Simulation summary

[LDA (VWN)] W2SSe3, two-dimensional structure: theoretical band gap = 1.6 eV
[DFT (LDA)] GaAlAsBi (I2_12_12_1), (001)-plane biaxial strain: +1%: strain energy per atom = 1.393 meV per atom, average in-plane stress (σ_xx + σ_yy)/2 (tensile > 0) = 0.842 GPa
[DFT (PBEsol)] Ni6GeSi5 (Pmm2), -1.2% biaxial strain in the (001) plane: N(E) within ~0.4 eV of E_F = 0.281 states/eV per atom, strain energy per atom = 3.598 meV per atom, average in-plane stress (σ_xx + σ_yy)/2 (tensile > 0) = -4.073 GPa
[DFT (r2SCAN)] ScNiP (F-43m): atomic volume = 15 Å^3/atom
[MACE-MPA-0 (machine-learned potential)] TiSiC2 (P3m1): lowest zone-center optical phonon frequency (negative if imaginary) = 95.55 cm-1
[DFT (r2SCAN)] rock salt PbSe: incompressibility = 52 GPa [measured: bulk modulus = 54 GPa (cubic, from single-crystal elastic constants)]
[PBE+U] PbFe2TiO6 (R3), in the unit cell of BaFe2TiO6 (remark: doubtful): m_h* (harmonic average over directions) = 1.823 m_0
[HSE06@PBE] InAl2P3 (Imm2): theoretical band gap = 2.2 eV
[PET-OMAD-S (machine-learned potential)] In2BAs3 (P3m1), (0001)-plane biaxial strain: +3%: atomic volume = 24 Å^3/atom
[DFT (PBEsol)] Ba2MgTe3 (P-6): atomic volume = 50 Å^3/atom
[PBE+U] Cd4V2O7 (Cmce): magnetic moment = 0.0 Bohr magnetons per atom
[DFT (PBEsol)] Li8WO6 (R-3): formation energy = -1.9 eV per atom
[DFT (r2SCAN)] In5AlP6 (Cm), uniaxially strained by +1.5% along [001]: largest Al–ligand distance in the first coordination shell = 2.431 Å, mean transverse normal strain = -0.511 %
[PET-MAD-S 1.6 (machine-learned potential)] beta-Si3N4, input structure in space group P63/m: atomic volume = 10 Å^3/atom [measured: volume = 10.39 Å³/atom (200 K, diffraction)]
[PBE+U] Ag2Ti8CrO19 (C2/m): largest on-site spin moment = 2.650 Bohr magnetons
[DFT (LDA)] IrMoO4 (Cmmm), pressure: 15 GPa (remark: not the ground state): Fermi-level density of states = 0.553 states/eV per atom, degree of spin polarisation around E_F = 29.84 %, largest on-site spin moment = 0.259 Bohr magnetons